Simulation summary

Q: What does r²SCAN give for TiNiZn5 (P4/mmm)?
A: The calculated band gap E<sub>g</sub> is 0.00 eV.

Q: What does HSE06 give for InRuI<sub>6</sub> (C2)?
A: The calculated band gap E<sub>g</sub> is 1.36 eV.

Q: What does HSE06 give for C12H12N2O7 (P21212)?
A: The calculated band gap E<sub>g</sub> is 3.92 eV.

Task: estimate the HSE06 result for RbTlCO3 (C2/m).
Answer: calculated band gap E<sub>g</sub> 3.82 eV

Task: estimate the r²SCAN result for ZnCm<sub>2</sub>(SO<sub>4</sub>)<sub>2</sub>(TeO<sub>3</sub>)<sub>2</sub> (P-1).
Answer: calculated band gap E<sub>g</sub> 4.46 eV

Q: What does HSE06 give for CuInCr4Te8 (F-43m)?
A: The calculated band gap E<sub>g</sub> is 0.00 eV.

Q: What does r²SCAN give for LaHfN<sub>2</sub> (R-3m)?
A: The calculated band gap E<sub>g</sub> is 0.00 eV.

Q: What does HSE06 give for CsRb2CaF5 (Immm)?
A: The calculated band gap E<sub>g</sub> is 7.75 eV.

Task: estimate the HSE06 result for ilmenite-type LiNbO<sub>3</sub>.
Answer: calculated band gap E<sub>g</sub> 5.50 eV
In experiments on LiNbO3 (R3c), the band gap is 3.76 eV (powder, diffuse reflectance).

Q: What does r²SCAN give for LiAc<sub>2</sub>InS<sub>5</sub> (Cmc2<sub>1</sub>)?
A: The calculated band gap E<sub>g</sub> is 1.89 eV.

Task: estimate the HSE06 result for GdCoOs (Imma).
Answer: calculated band gap E<sub>g</sub> 0.00 eV

Q: What does HSE06 give for CdI (P-3m1)?
A: The calculated band gap E<sub>g</sub> is 2.55 eV.